Computed values

crystal	symmetry	system	functional	remark	result	measured
hafnium(IV) sulfide	No. 164	lattice parameters set to HfSe₂ values	HSE	-	calculated minimum direct energy gap 2.851 eV	-
Sc₅YN₆	No. 10	-	PET-MAD-S 1.6 (machine-learned potential)	-	shear modulus (VRH average) 155.0 GPa; E_VRH 362.7 GPa	-
NbZrCN	No. 160	at a pressure of 10 GPa	LAK	-	DOS within ~0.2 eV of E_F 0.307 states/eV per atom; ⟨v_F⟩ 7.017 10⁵ m/s	-
YLuScAlO₆	No. 146	lattice parameters set to LuInScAlO₆ values	WC	-	CBM effective mass 1.98 m₀	-
SnSi5Ge6	Pm	+1.6% uniaxial strain along [100], other dimensions held	HSE06@PBE	-	calculated minimum direct energy gap 0.841 eV	-
Hg2ZnTe3	Imm2	-0.75% biaxial strain in the (010) plane	DFT-LDA	-	V/N 30.8 A^3/atom	-
indium mononitride	-	-1.2% (0001) biaxial strain	GGA-PBE	-	perpendicular strain ε_⊥ along the (0001) normal 0.867 %	-
Zn₂SnSiO₆	No. 146	sheared by +2.25% between the [0001] and [11̄00] axes	GGA-PBE	-	mean nearest-neighbor separation 1.882 Å; min. Zn–1NN distance 1.987 Å; longest Zn–X distance (X = first-shell neighbor) 2.018 Å	-
SnGe₄SeTe₄	No. 8	-2% (010) biaxial strain	PET-OMAD-S (machine-learned potential)	-	V/N 25.5 A^3/atom	-
In₂Al₂NAs₃	No. 6	-	SevenNet-0 (machine-learned potential)	-	V/N 21.6 A^3/atom	-
ReSTe	P-6m2	-	DFT-LDA	doubtful: it includes the strain energy of another functional's geometry	E_f -0.05 eV/atom	-
Zr3O	P6322	-1% uniaxial strain along [11-20]	GGA-PBEsol	-	c lattice constant 5.171 Å; ρ 6.921 g cm⁻³; mean nearest-neighbor separation 2.243 Å; min. Zr–1NN distance 2.239 Å; longest Zr–X distance (X = first-shell neighbor) 2.256 Å; mean strain normal to the load axis 0.349 %	Zr3O (P6322): a = 5.617, c = 5.185 Å (powder, doped, neutron diffraction)